Computed values

Al6CuRu5 (Immm)
functional: r2SCAN
elastic modulus c11: 368 GPa
elastic modulus c12: 132 GPa
elastic modulus c13: 114 GPa
elastic modulus c22: 320 GPa
elastic modulus c23: 149 GPa
elastic modulus c33: 360 GPa

Au7SrBa12 (R-3)
functional: r2SCAN
number of electrons in occupied 5p states per Ba atom: 6.0
centroid of the occupied Ba 5p PDOS (E_F = 0): -14.62 eV
number of electrons in occupied 5d states per Au atom: 9.8
centroid of the occupied Au 5d PDOS (E_F = 0): -4.86 eV

HfZr3S6 (C2/m)
functional: r2SCAN
L*: 61
colour parameter a*: 12
b*: 14
CIE 1976 a,b chroma: 18

InAgHf (Cmcm)
functional: r2SCAN
average QTAIM atomic volume of Hf: 17.4 Å^3
average QTAIM atomic volume of Ag: 20.3 Å^3
average QTAIM atomic volume of In: 22.0 Å^3

Sr3CeNp2N6 (C2/m)
functional: r2SCAN
density-of-states mass of conduction electrons: 1.5 m0
N_c at room temperature: 4.8e+19 cm^-3
splitting between the lowest CB and the next like-spin CB: 0.00 eV
effective mass (holes): 3.2 m0
density of states effective mass of holes: 2.4 m0
valence band effective density of states N_v at room temperature: 9.1e+19 cm^-3

ScLiRb2Br6 (Fm-3m)
functional: r2SCAN+rVV10
density-of-states mass of conduction electrons: 10 m0
N_c at room temperature: 8.1e+20 cm^-3
CB1–CB2 separation: 0.00 eV
effective mass (holes): 1.5 m0
density of states effective mass of holes: 5.8 m0
valence band effective density of states N_v at room temperature: 3.5e+20 cm^-3

CuFe2Rh3S8 (R3m)
functional: r2SCAN
modulus of rigidity (G): 46.4 GPa
elastic modulus (E): 121 GPa
Poisson ratio (ν): 0.31
crystal density: 5.15 g cm⁻³
modulus of hydrostatic compression: 105 GPa
A^U: 0.04

half-Heusler IrHfAs
functional: r2SCAN
interband part of Im ε(ω) at a photon energy of 0.5 eV: 5.0
interband part of Im ε(ω) at a photon energy of 0.75 eV: 4.5
interband part of Im ε(ω) at a photon energy of 1 eV: 4.3
interband part of Im ε(ω) at a photon energy of 1.25 eV: 4.2
interband part of Im ε(ω) at a photon energy of 1.5 eV: 4.4
interband part of Im ε(ω) at a photon energy of 2 eV: 5.5

Sr4GeAs4 (P-43n)
functional: r2SCAN+rVV10
incompressibility: 48 GPa

ordered Sr0.5Ca0.5Bi2 (Pm)
functional: r2SCAN+rVV10
absorption cross section per particle volume (C_abs/V) for a small sphere immersed in water, 400 to 700 nm: 20 μm²/μm³
absorption cross section per particle volume (C_abs/V) for a small sphere immersed in water, 700 to 1350 nm: 4.7 μm²/μm³

Pt4Ca3Ba2 (P21/c)
functional: r2SCAN
Fermi-level density of states: 0.37 per eV per atom

Ni3CaBa2F12 (R-3m)
functional: r2SCAN+U
density-of-states mass of conduction electrons: 7.9 m0
N_c at room temperature: 5.6e+20 cm^-3
splitting between the lowest CB and the next like-spin CB: 0.08 eV
E_CBM(opposite spin) − E_CBM: 0.19 eV
effective mass (holes): 3.1 m0
density of states effective mass of holes: 2.9 m0

V12Pt3Ga (Pmmm)
functional: r2SCAN
formation enthalpy: -0.44 eV per atom

2H-moly disulfide
functional: r2SCAN+rVV10
rate of change of the band gap with pressure: -99.3 meV/GPa
calculated band gap volume deformation potential: 3.99 eV
calculated volume deformation potential of the minimum direct band gap: -0.66 eV
modulus of hydrostatic compression: 40.2 GPa
observed: bulk modulus = 53.4 GPa (powder, energy-dispersive synchrotron XRD in a diamond anvil cell); MoS2 (phase not stated): pressure slope of the gap = 30 meV/GPa (monolayer, 298 K, CVD-grown, on substrate, direct, photoluminescence)

La2BC2 (C2/m)
functional: r2SCAN
remark: elastically unstable
elastic modulus c46: -4.1 GPa

CoVHf (Imma)
functional: r2SCAN
nearest-neighbour spacing d(V–V): 2.43 Å
first-neighbor distance r(V–Co): 2.49 Å
first-neighbor distance r(Hf–Co): 2.88 Å